When N5Ti3Zr2 (C2/m) (biaxial ε_∥ = +0.75%, (001) plane) is calculated with PBE, the a is 10.41 Å, the lattice parameter b is 3.131 Å, the c-axis length is 7.617 Å, the mass density is 6.096 g/cm3, the average nearest-neighbour interatomic distance is 2.147 Å and the shortest Ti nearest-neighbour distance is 2.126 Å.

When MnO4Si (Cmmm) is calculated with PBE, the a is 6.164 Å, the lattice parameter b is 6.185 Å, the c-axis length is 2.756 Å, the mass density is 4.647 g/cm3, the average nearest-neighbour interatomic distance is 1.815 Å and the shortest Mn nearest-neighbour distance is 1.872 Å.

When double perovskite CoO6Sr2Te is calculated with PBE+U, the a is 5.723 Å, the lattice parameter b is 5.705 Å, the c-axis length is 9.808 Å and the conventional unit cell angle β is 125.5 degrees. In the lab, it shows a = 5.642 Å (295 K, X-ray and neutron powder diffraction, on the paper's own axes).

When layered perovskite strontium pyroniobate (Cmc21) is calculated with PBEsol, the a is 3.952 Å, the lattice parameter b is 26.87 Å, the c-axis length is 5.689 Å, the mass density is 5.201 g/cm3 and the average nearest-neighbour interatomic distance is 2.013 Å. As measured, Sr2Nb2O7 (Cmc21) has a = 3.933, b = 26.726, c = 5.683 Å (diffraction, on the paper's own axes) and a density of 5.206 g/cm³ (from XRD lattice parameters).

We ran PBE on HfZr2GeO8 (P-4m2) (at 5 GPa) and found that its a is 3.524 Å, its c-axis length is 10.55 Å, its mass density is 7.116 g/cm3, its average nearest-neighbour interatomic distance is 2.012 Å, its shortest O nearest-neighbour distance is 1.971 Å and its maximum first-shell O–neighbour separation r_max is 2.034 Å.

When rock-salt indium mononitride (6 GPa) is calculated with PBEsol, the a is 4.593 Å, the mass density is 8.829 g/cm3, the average nearest-neighbour interatomic distance is 2.297 Å, the shortest N nearest-neighbour distance is 2.297 Å, the maximum first-shell N–neighbour separation r_max is 2.297 Å and the relative volume variation is -3.034 %. Experiment gives InN (P63mc) at ambient pressure a density of 6.88 g/cm³.

When WTi3Si3Ge (Pm) (+1.2% biaxial strain in the (001) plane) is calculated with r²SCAN, the a is 4.952 Å, the lattice parameter b is 3.054 Å, the c-axis length is 8.070 Å, the mass density is 6.590 g/cm3, the average nearest-neighbour interatomic distance is 2.615 Å and the shortest Si nearest-neighbour distance is 2.583 Å.

We ran PBEsol on HfTi2N3 (P-3m1) and found that its a is 3.059 Å, its c-axis length is 7.423 Å, its mass density is 8.733 g/cm3 and its average nearest-neighbour interatomic distance is 2.143 Å.

We ran r²SCAN on Al2BiLaO6 (R32) and found that its a is 5.366 Å, its c-axis length is 13.04 Å, its mass density is 7.626 g/cm3, its average nearest-neighbour interatomic distance is 2.012 Å, its shortest Bi nearest-neighbour distance is 2.405 Å and its maximum first-shell Bi–neighbour separation r_max is 2.405 Å.

We ran r²SCAN on BSc3Tl (Pm-3m) (6 GPa) and found that its a is 4.581 Å, its mass density is 6.048 g/cm3, its average nearest-neighbour interatomic distance is 2.480 Å and its average distance from the Tl site to its 12 nearest neighbors is 3.239 Å. In the lab, BSc3Tl (antiperovskite, Pm-3m) at ambient pressure shows a = 4.52 Å.

We ran PBEsol on Ge3HfO8 (Immm) (+0.75% [010] uniaxial strain) and found that its a is 5.945 Å, its lattice parameter b is 6.392 Å, its c-axis length is 6.490 Å, its mass density is 7.061 g/cm3, its average nearest-neighbour interatomic distance is 1.911 Å and its shortest O nearest-neighbour distance is 1.885 Å.

When Ag2AuCu2In7 (P2) (biaxial ε_∥ = -3%, (001) plane) is calculated with r²SCAN, the a is 5.215 Å, the lattice parameter b is 9.319 Å, the c-axis length is 5.829 Å, the mass density is 9.251 g/cm3, the average nearest-neighbour interatomic distance is 2.750 Å and the shortest Au nearest-neighbour distance is 2.846 Å.

When Ni3PtSi4 (Pmc21) is calculated with PBE, the a is 3.390 Å, the lattice parameter b is 11.50 Å, the c-axis length is 5.332 Å, the mass density is 7.726 g/cm3, the average nearest-neighbour interatomic distance is 2.318 Å and the shortest Ni nearest-neighbour distance is 2.288 Å.

We ran PBE on RbAsF6 (rubidium hexafluoroarsenate(V)) (R-3) and found that its a is 5.663 Å, its mass density is 3.163 g/cm3, its average nearest-neighbour interatomic distance is 1.926 Å, its shortest Rb nearest-neighbour distance is 2.974 Å and its maximum first-shell Rb–neighbour separation r_max is 2.974 Å.

When PdSi4Ti2Zr (Pm) (-1.5% [010] uniaxial strain) is calculated with PBEsol, the a is 4.962 Å, the lattice parameter b is 3.615 Å, the c-axis length is 6.870 Å, the mass density is 5.468 g/cm3, the average nearest-neighbour interatomic distance is 2.465 Å and the shortest Ti nearest-neighbour distance is 2.519 Å.

When R8 Si (R-3) is calculated with PBE, the a is 9.459 Å, the c-axis length is 5.664 Å, the mass density is 2.550 g/cm3, the average nearest-neighbour interatomic distance is 2.368 Å, the shortest Si nearest-neighbour distance is 2.363 Å and the maximum first-shell Si–neighbour separation r_max is 2.427 Å. Measurements on Si (Fd-3m) find a density of 2329 kg/m³ (293 K).

When TaOS (Cmmm) (at 4 GPa) is calculated with PBE, the a is 6.735 Å, the lattice parameter b is 8.524 Å, the c-axis length is 3.190 Å, the mass density is 8.304 g/cm3, the average nearest-neighbour interatomic distance is 2.178 Å and the shortest Ta nearest-neighbour distance is 2.046 Å.

We ran PBE on cubic gallium monophosphide and found that its a is 5.502 Å, its mass density is 4.015 g/cm3 and its average nearest-neighbour interatomic distance is 2.383 Å. When it is measured, a = 5.451 Å (cubic, 300 K) and the density is 4.13 g/cm³ (zincblende, 300 K).

When GeO8Si2Sn (Immm) is calculated with r²SCAN, the a is 5.736 Å, the lattice parameter b is 6.135 Å, the c-axis length is 6.298 Å, the mass density is 5.627 g/cm3, the average nearest-neighbour interatomic distance is 1.821 Å and the shortest Ge nearest-neighbour distance is 1.863 Å.

When InN2Sc (C2/m) (+2.4% [001] uniaxial strain) is calculated with PBE, the a is 10.76 Å, the lattice parameter b is 3.249 Å, the c-axis length is 5.775 Å, the mass density is 6.252 g/cm3, the average nearest-neighbour interatomic distance is 2.277 Å and the shortest Sc nearest-neighbour distance is 2.245 Å.

When ScV2N2Br (P-6m2) is calculated with PBEsol, the a is 3.072 Å, the c-axis length is 9.289 Å, the mass density is 5.571 g/cm3 and the average nearest-neighbour interatomic distance is 2.089 Å.

When Hf2ZrTiO8 (P-4m2) is calculated with PBE, the a is 3.556 Å, the c-axis length is 10.48 Å, the mass density is 7.820 g/cm3 and the average nearest-neighbour interatomic distance is 2.028 Å.

When t-barium tin tetrafluoride (+1% [110] uniaxial strain) is calculated with PBE+D3(BJ), the a is 4.415 Å, the c-axis length is 10.83 Å, the mass density is 5.223 g/cm3, the average nearest-neighbour interatomic distance is 2.344 Å, the shortest F nearest-neighbour distance is 2.093 Å and the maximum first-shell F–neighbour separation r_max is 2.641 Å. Experiment gives unstrained BaSnF4 (tetragonal, P4/nmm) a = 4.344, c = 11.232 Å (powder, precipitated and leached in water, crystallites about 14 by 46 nm, X-ray diffraction) and a density of 5.15 g/cm³ (X-ray density).

When V2CSi (R-3m) (+2.25% biaxial strain in the (0001) plane) is calculated with PBEsol, the a is 2.936 Å, the c-axis length is 18.68 Å, the mass density is 5.072 g/cm3, the average nearest-neighbour interatomic distance is 2.170 Å, the shortest Si nearest-neighbour distance is 2.646 Å and the maximum first-shell Si–neighbour separation r_max is 2.936 Å.